Calculated properties

intermetallic NbNi2Zn (P4/mmm, #123) was studied in PET-OMat-S (machine-learned potential), where its shear modulus (Hill average) equals 70.74 GPa, its Young's modulus (Hill average) equals 185.9 GPa, its elastic constant C11 equals 253.7 GPa, its elastic constant C12 equals 119.2 GPa, its elastic constant C13 equals 137.8 GPa and its elastic constant C33 equals 203.9 GPa.
Within PET-OMat-S (machine-learned potential), bismuth oxyselenide (I4/mmm, #139) (+0.75% [001] uniaxial strain) is found to have a volume of 19.2 Å³/atom. Measurements on unstrained Bi2O2Se (I4/mmm) find a volume of 18.49 Å³/atom (diffraction).
Ba2CoVO6 (barium cobalt vanadium oxide) (Pmm2, #25) was studied in r2SCAN, where its density of states within about 0.2 eV of the Fermi level equals 0.208 states/eV per atom, its spin polarisation near the Fermi level equals -61.96 % and its largest spin moment on one atom equals 2.478 μB.
Zn3S2Se (P3m1, #156) (P = 6 GPa) was studied in PBE+D3, where its hole mass (harmonic mean over directions) equals 0.331 m_e.
Within PBE, karelianite (vanadium trioxide) (+2.4% [0001] uniaxial strain) is found to have a largest spin moment on one atom of 1.038 μB. As measured, unstrained V2O3 (R-3c) has an ordered moment of 1.2 μB (for V).
Within PET-OMat-S (machine-learned potential), La2TiGaO6 (lanthanum titanium gallium oxide) (P4/mmm, #123) is found to have a shear modulus (Hill average) of 73.39 GPa, a Young's modulus (Hill average) of 193.1 GPa, an elastic constant C11 of 304.9 GPa, an elastic constant C12 of 107.3 GPa, an elastic constant C13 of 114.5 GPa and an elastic constant C33 of 288.4 GPa.
A sheet of MoWSe4 (molybdenum tungsten selenide) was studied in HSE06 (remark: doubtful: the k-points may have missed a band edge, or a crossing of bands), where its calculated band gap equals 0.33 eV.
Within PBEsol, Ge5Si3C2 (R3m, #160) (+3% isotropic strain within the (0001) plane) is found to have a strain normal to the (0001) plane of -1.258 %.
Mo2SeTe3 (P3m1, #156) was studied in GLLB-SC, where its calculated smallest direct gap equals 1.120 eV.
Within LDA, MoSeTe (P6_3mc, #186) (remark: doubtful: it includes the strain energy of another functional's geometry) is found to have an energy of formation of -0.45 eV/atom.
Within GFN1-xTB (tight binding), 2H-tungsten(IV) selenide (-4.5% [0001] uniaxial strain) is found to have an energy relative to the unstrained cell of 12.15 meV/atom and a uniaxial stress, positive in tension of -5.283 GPa.
Mo4Ge3Sn (R3m) was studied in PET-MAD-S 1.6 (machine-learned potential), where its elastic constant C44 equals 36.91 GPa, its Poisson's ratio (Hill average) equals 0.378, its longitudinal speed of sound in a polycrystal equals 4.518 km/s, its transverse speed of sound in a polycrystal equals 2.004 km/s and its elastic Debye temperature equals 258.0 K.
Within PET-OMAD-S (machine-learned potential), intermetallic AgAu2Sn (F-43m, #216) (remark: without LO-TO splitting) is found to have a top optical phonon of 121 cm-1.
SnSi3 (tin silicide) (P2_1/m, #11) was studied in PBE, where its density of states within about 0.4 eV of the Fermi level equals 0.123 states/eV per atom.
Sr3HfZr2O9 (P4/mmm) was studied in SevenNet-0 (machine-learned potential), where its lowest optical phonon at the zone centre (negative if imaginary) equals -68.40 cm⁻¹.
CdSb-type zinc monoantimonide (+2% [100] uniaxial strain) was studied in HSE06, where its calculated smallest direct gap equals 0.925 eV.
Within r2SCAN, CoPt2RuSi4 (cobalt platinum ruthenium silicide) (Pm, #6) is found to have an energy of formation of -0.65 eV/atom.
Within r2SCAN, NbVW2 (P2/m) is found to have a density of states within about 0.2 eV of the Fermi level of 0.778 states/eV per atom.
Within PBE, intermetallic BaCr2Zn9 (P6/mmm, #191) is found to have an energy of formation of 0.16 eV/atom.
Within PET-OMAD-S (machine-learned potential), ZrNb2TaSi8 (C222) (+2.4% biaxial strain in the (001) plane) is found to have an energy relative to the unstrained cell of 19.67 meV/atom and a mean in-plane stress, positive in tension of 8.452 GPa.
Within optB88-vdW, SnSi3Ge4 (I-42m) (remark: doubtful: it includes the strain energy of another functional's geometry) is found to have an energy of formation of 0.08 eV/atom.
Within PBE, B2Al4NAs5 (P3m1, #156) is found to have a density of states within about 0.4 eV of the Fermi level of 0.124 states/eV per atom.
titanium orthosilicate (P-6m2, #187) (-0.5% [11-20] uniaxial strain) was studied in PBE (remark: without LO-TO splitting), where its top optical phonon equals 1166 cm-1.
SnGeO4 (Cmmm, #65) was studied in GW (G0W0@PBE), where its calculated band gap equals 2.21 eV.
Within LDA, phenacite-type germanium(IV) nitride is found to have a calculated smallest direct gap of 2.288 eV.
Within PBEsol, Ge2ZrTiO6 (P4mm, #99) is found to have a mean electron mass of 0.44 m_e.
hafnium dioxide (Pca2_1, #29) (+2% isotropic strain within the (001) plane) was studied in HSE06, where its calculated smallest direct gap equals 6.285 eV. Measurements on unstrained HfO2 (phase not stated) find a smallest direct gap of 5.9 eV.
Within PBE+D3, Li2N2S3O3 (C2) (+2% uniaxial strain along [100]) is found to have an energy relative to the unstrained cell of 0.900 meV/atom and a uniaxial stress, positive in tension of 1.049 GPa.
Within LDA, Cs2AuPI6 (P4/mmm, #123) (remark: doubtful: it includes the strain energy of another functional's geometry) is found to have an energy of formation of -0.95 eV/atom.
Within MACE-MPA-0 (machine-learned potential), intermetallic Au10SnBi (C2, #5) (+0.8% [100] uniaxial strain) is found to have an energy relative to the unstrained cell of 0.102 meV/atom and a uniaxial stress, positive in tension of 0.207 GPa.
Within PBEsol, Cu3GaN (copper gallium nitride) (Pm-3m, #221) (P = 7.5 GPa) is found to have a density of states within about 0.2 eV of the Fermi level of 0.362 states/eV per atom.
Within CHGNet 0.3.0 (machine-learned potential), InGaAsSb (P3m1, #156) is found to have a volume of 29.8 Å³/atom.